| Crystal | Symmetry | Case | Functional | Remark | Result | experimental value |
|---|---|---|---|---|---|---|
| Ca2VN3 | C2/c | at a pressure of 2 GPa | DFT (PBEsol) | - | cell volume per atom 13.4 Å^3/atom | Ca2VN3 (C2/c) at ambient pressure: volume 14.09 Å³/atom (293 K, diffraction) |
| NaBaZrBiO6 | F-43m | +1% biaxial strain in the (001) plane, other dimensions held | DFT (PBEsol) | doubtful | m_e* 0.34 m_0 | - |
| ZrTa2C3 | P-3m1 | +2.4% axial strain in the [0001] direction | PET-OMAD-S (machine-learned potential) | without LO-TO splitting | top zone-centre optical mode 658 cm^-1 | - |
| InAl3N4 | C2/m | - | DFT (PBEsol) | - | hole effective mass m_h* harmonically averaged over directions 0.475 m_0 | - |
| GaB3N2P2 | Pmm2 | - | rVV10 | - | hole effective mass m_h* harmonically averaged over directions 0.419 m_0 | - |
| HfVO4 | P-4m2 | - | DFT (PBE) | without LO-TO splitting | top zone-centre optical mode 683 cm^-1 | - |
| CuGe4Se2Te3 | Cm | - | PET-MAD-S 1.6 (machine-learned potential) | - | ΔH_f -0.06 eV/atom | - |
| Sb2Se2Te | R3m | biaxially strained by -1% in the (0001) plane | PET-OMat-S+D3(BJ) (machine-learned potential) | - | lowest zone-centre optic mode frequency (negative when imaginary) 49.07 cm^-1 | - |
| scacchite (manganous chloride) | R-3m | - | rVV10 | not the ground state | calculated density 3.048 g/cm^3; nearest-neighbor distance averaged over all atoms 2.555 Å; unit-cell parameter a 3.706 Å; unit-cell edge length c 17.29 Å; Mn-site bond length averaged over the 6 nearest neighbours 2.555 Å | density 2.98 g/cm³ (given as specific gravity), a = 3.686 Å (CdCl2 type) |
| InGaN2 | P3m1 | +4.5% biaxial strain in the (0001) plane | DFT (PBEsol) | - | strain component in the direction normal to (0001) -2.800 % | - |
| ordered WSe1.75Te0.25 | P3m1 | biaxially strained by -4.5% in the (0001) plane | DFT (PBE) | - | calculated lowest direct band-gap energy E_dir 0.973 eV | - |
| ZrWSi | P-62m | - | DFT (PBEsol) | - | density of electronic states g(E) within roughly 0.2 eV on either side of the Fermi level 0.963 states/eV per atom | - |